Simulation summary

YAlO3 (Pnma), +2% biaxial strain in the (100) plane
functional: r2SCAN
average electron effective mass: 1.74 m_0

Nb2Pt (P4/nmm)
functional: r2SCAN+rVV10
formation energy per atom: -0.43 eV atom⁻¹

Y2FeC (Immm), spins alternating (001) planes
functional: GAM
D(E) averaged from about 0.4 eV below to about 0.4 eV above EF: 1.113 states/eV per atom
maximum site-projected spin moment: 2.630 Bohr magnetons
total energy with respect to the ferromagnetically initialised solution: 71.52 meV per Fe atom

MnFe3Ni12 (P4/mmm), on the lattice of MnPd3Ni12
functional: HISS
calculated energy band gap: 0.00 eV

Sc5Ge3 (P63/mcm), -3% biaxial strain in the (0001) plane
functional: r2SCAN
direction-averaged in-plane stress σip (positive for tension): -8.330 GPa

V5CoSi2 (P-4m2)
functional: r2SCAN
D(E) averaged from about 0.2 eV below to about 0.2 eV above EF: 0.732 states/eV per atom

InFeIr2 (Fm-3m)
functional: PET-OMat-S (machine-learned potential)
B0: 203 GPa

GaAl5P4As2 (Cm), (001) in-plane biaxial strain of -1%
functional: PET-OMAD-S+D3(BJ) (machine-learned potential)
cell volume per atom: 20.4 Å³ per atom

CHN5O3 (Cc), uniaxial strain ε = -1.6% along [001]
functional: rVV10
cell volume per atom: 10.9 Å³ per atom
experiment: unstrained CHN5O3 (Cc): volume 11.22 Å³/atom (173 K, diffraction)

Sb2Se2Te (R-3m), uniaxial [0001] strain of +2%, laterally clamped
functional: rVV10
strain energy: 1.643 meV atom⁻¹
applied uniaxial stress (σ > 0 for tension): 0.832 GPa

ZrSn4S7Se3 (P3m1)
functional: rev-vdW-DF2
cell volume per atom: 23.8 Å³ per atom

ZrTaSTe3 (P3m1), (0001) in-plane biaxial strain of +1.5%
functional: rVV10
cell volume per atom: 27.9 Å³ per atom

Ta3Nb4C2N5 (R3m), at 12 GPa
functional: MACE-MPA-0 (machine-learned potential)
cell volume per atom: 10.8 Å³ per atom

CuAgTlAlS4 (I-4)
functional: HSE06
cell volume per atom: 21.8 Å³ per atom

Cu2CdIn2Se5 (Cm), +1.6% (001) biaxial strain, out-of-plane dimension fixed
functional: r2SCAN
strain energy: 5.056 meV atom⁻¹
direction-averaged in-plane stress σip (positive for tension): 1.919 GPa

Mg3GaSn4 (Pmmm), +1% biaxial strain in the (001) plane, other dimensions held
functional: r2SCAN
calculated energy band gap: 0.00 eV

Cs2Rh2NiS4 (Cmcm)
functional: PET-OMat-S (machine-learned potential)
formation energy per atom: -0.71 eV atom⁻¹

HfW2Sn (P2_1/m)
functional: PET-OMat-S (machine-learned potential)
B0: 170 GPa

LiH3O2 (C2/m), (001) in-plane biaxial strain of -1.5%
functional: LDA
average electron effective mass: 0.53 m_0

CdLa5S8 (I-4)
functional: r2SCAN
ρ: 5.261 g/cm³
nearest-neighbor distance averaged over all atoms: 2.892 angstrom
a-axis lattice constant: 8.751 angstrom
lattice parameter c: 8.767 angstrom
average distance from the Cd site to its 8 nearest neighbors: 3.082 angstrom

In2AsPO6 (R3m)
functional: MACE-MPA-0+D3(BJ) (machine-learned potential)
cell volume per atom: 15.7 Å³ per atom

CrRh2Pb (I4/mmm)
functional: revTPSS
total magnetic moment per atom: 0.00 μB/atom

As2Sb2Se3Te3 (P2/m)
functional: LDA
formation energy per atom: -0.10 eV atom⁻¹

ScPd2Co (P4/mmm)
functional: SCAN+rVV10
total magnetic moment per atom: 0.43 μB/atom

C4H24Cl2N8NiO8S4 (P-1)
functional: r2SCAN+rVV10
total magnetic moment per atom: 0.04 μB/atom

ZnSnAsP (I2_12_12_1), uniaxial strain ε = +1.2% along [100]
functional: GLLB-SC
calculated minimum direct band gap: 0.807 eV

Sr3NbFe2Se9 (P-3m1)
functional: r2SCAN
remark: doubtful
cell volume per atom: 24.9 Å³ per atom

orthorhombic perovskite MgTiO3
functional: r2SCAN
average electron effective mass: 0.99 m_0

Au3Mg (I4/mmm), uniaxial strain ε = -1% along [001]
functional: r2SCAN
a-axis lattice constant: 4.114 angstrom
lattice parameter c: 8.173 angstrom
ρ: 14.77 g/cm³
nearest-neighbor distance averaged over all atoms: 2.899 angstrom
shortest Mg–neighbor distance in the first coordination shell: 2.899 angstrom
maximum distance from Mg to its first-shell neighbors: 2.909 angstrom

LaLuO3 (Imma)
functional: PBEsol
polycrystalline transverse sound velocity: 2.834 km/s
Debye temperature from elastic constants: 386.3 K

FeGa4 (P4/mmm)
functional: PBEsol+DMFT
maximum dynamically screened moment of a d shell in the paramagnetic state: 0.980 Bohr magnetons
largest instantaneous d-shell moment m_inst: 1.908 Bohr magnetons
quasi-particle mass in units of the bare band mass: 2.039

Rb2InGaAs2O (Cm)
functional: r2SCAN-L
average electron effective mass: 0.17 m_0